Simulation summary

Ta4AlGe (space group I422, #97), (332) surface / DFT (r2SCAN) / vacuum work function 4.28 eV
Zr4CuGe (space group I422, #97), (310) surface / DFT (r2SCAN) / vacuum work function 3.76 eV
Y3Cu2Al7 (space group R-3m, #166), (10-14) surface / DFT (r2SCAN) / vacuum work function 3.43 eV
Zr2CdAl (space group P4/mmm), (103) surface / DFT (r2SCAN) / vacuum work function 3.92 eV
Pd8Ga2Te (space group C2/m), (001) surface / DFT (r2SCAN) / vacuum work function 4.55 eV
FeB-type TiB, (210) surface / DFT (r2SCAN) / vacuum work function 4.21 eV
Mn3Sn2 (space group Pnma, #62), (102) surface / DFT (r2SCAN) / vacuum work function 4.39 eV
Er2Os (space group Pnma, #62), (201) surface / DFT (r2SCAN) / vacuum work function 3.06 eV
W11Al4 (space group P-1, #2), (1-12) surface / DFT (r2SCAN) / vacuum work function 4.97 eV
Sc2NiGa8 (space group P4/mmm), (113) surface, no spin / DFT (r2SCAN) / vacuum work function 4.40 eV
Zr3N2 (space group R-3c), (10-10) surface / DFT-PBEsol / vacuum work function 3.31 eV
Ti3SiN2 (space group P6_3/mmc, #194), (10-10) surface / DFT (r2SCAN) / vacuum work function 3.36 eV
Ca2Pd3Cu (space group R-3m, #166), (0001) surface / r2SCAN+rVV10 / vacuum work function 2.91 eV
Ca5Ge3 (space group I4/mcm, #140), (112) surface / DFT (r2SCAN) / vacuum work function 2.37 eV
Pd2Cu5 (space group C2/c, #15), (11-3) surface / DFT (r2SCAN) / vacuum work function 4.77 eV
PmIrSi2 (space group Cmcm), (001) surface / DFT (r2SCAN) / vacuum work function 4.03 eV
PrIrCl (space group P-3m1), (0001) surface / r2SCAN+rVV10 / vacuum work function 4.54 eV
ScTa2C3 (space group C2/m), (131) surface / DFT (r2SCAN) / vacuum work function 3.60 eV
kagome FeSn (space group P6/mmm, #191), (30-31) surface / DFT (r2SCAN) / vacuum work function 4.29 eV; vs observed: FeSn (hexagonal kagome (alternating Fe3Sn and Sn2 layers), P6/mmm): work function 4.1 eV (film, (0001) face, secondary electron cut-off photoemission)
SnTe2 (space group P-3m1, #164), (12-31) surface / vdW-DF3-opt2 / vacuum work function 4.73 eV
MgPtCd (space group P6_3/mmc, #194), (10-12) surface / DFT (r2SCAN) / vacuum work function 4.15 eV
NaHf5Te10 (space group P-1), (01-1) surface / r2SCAN+rVV10 / vacuum work function 3.57 eV
ZrAgBe (space group Cmcm, #63), (010) surface / DFT (r2SCAN) / vacuum work function 4.28 eV
MgCu2Ga3 (space group Immm, #71), (103) surface / DFT (r2SCAN) / vacuum work function 4.06 eV
MgPdAl6 (space group P4/mmm, #123), (112) surface / DFT (r2SCAN) / vacuum work function 4.20 eV
Rh3TlPbSe2 (space group R-3m, #166), (0001) surface / r2SCAN+rVV10 / vacuum work function 4.72 eV
Al4Si (space group I4/m), (121) surface / DFT (r2SCAN) / vacuum work function 4.02 eV
CeRh3B2 (space group P6/mmm), (30-31) surface / DFT (r2SCAN) / vacuum work function 3.86 eV
Fe2Pt (space group I4/mmm), (110) surface / DFT (r2SCAN) / vacuum work function 4.65 eV
Sc4InN3 (space group P6_3/mmc, #194), (10-10) surface / DFT (r2SCAN) / vacuum work function 3.05 eV
Si2Te3 (space group P-31m, #162), (10-13) surface / r2SCAN+rVV10 / vacuum work function 4.52 eV
NdNi2Sn2 (space group P4/nmm, #129), (100) surface, treated as non-magnetic / DFT (r2SCAN) / vacuum work function 4.16 eV